HSE06 predicts that the (010) surface of alpha-V2O5 [Pmmn] (11.7 Å film) has a computed band gap of 2.56 eV. As measured, bulk V2O5 (Pmmn) has a band gap of 2.3 eV.
WC predicts that the (10-10) surface of delafossite LaCuO2 [R-3m] (7.8 Å film) has a computed band gap of 0.00 eV.
RPBE gives ordered Mg0.5Zn0.5O [P4/mmm, No. 123] a computed band gap of 1.55 eV. Measurements on Mg0.5Zn0.5O (alloy) find a band gap of 4.5 eV (film, metastable solid solution).
PBEsol gives Nb4C3N [Pm-3m, No. 221] a computed band gap of 0.00 eV.
HSE06@PBE gives a 2D sheet of ordered GaSe0.5S0.5 [P3m1, No. 156] (3 layers thick) a computed band gap of 2.22 eV.
HSE06@PBE gives the (11-20) facet of ordered CdS0.5Se0.5 [R3m, No. 160] (6.3 Å thick layer) a computed band gap of 2.47 eV.
PBE predicts that the (010) facet of FeTeS [Pmn2_1, No. 31] (19.4 Å thick layer) (remark: doubtful) has a computed band gap of 0.00 eV.
WC predicts that Zr8C7N [Fm-3m, No. 225] has a computed band gap of 0.00 eV.
optB86b-vdW predicts that the (11-20) facet of NaSbTe2 [P3m1, No. 156] (15.6 Å thick layer) (remark: doubtful: the cells may differ in a second way, such as a distortion that only some of them made, so their differences needn't come from the stated change) has a computed band gap of 0.88 eV. Experimentally, bulk NaSbTe2 (alloy, Fm-3m) has a band gap of 0.47 eV.
PBEsol predicts that the (11-20) facet of lanthanum oxyselenide [P-3m1, No. 164] (4.0 Å thick layer) has a computed band gap of 2.50 eV.
HSE06@PBE predicts that the (100) facet of LiAg3Cl4 [C2/m, No. 12] (19.1 Å thick layer) has a computed band gap of 3.02 eV.
HSE06 predicts that the (110) facet of zircon-type lutetium vanadate (7.4 Å thick layer) has a computed band gap of 4.15 eV. As measured, bulk LuVO4 (I41/amd) has a band gap of 3.76 eV (optical absorption).
LDA gives ordered Ba0.5Sr0.5HfO3 [Imm2, No. 44] a computed band gap of 3.90 eV.
PBEsol predicts that LiZnPTe2Se2 [C2] has a computed band gap of 0.84 eV.
LDA predicts that MnCu2 [P-3m1, No. 164] has a computed band gap of 0.00 eV.
r²SCAN gives the (110) surface of rock-salt CaS [Fm-3m] (10.0 Å film) a computed band gap of 2.34 eV. In experiments on bulk CaS (Fm-3m), the band gap is 4.41 eV.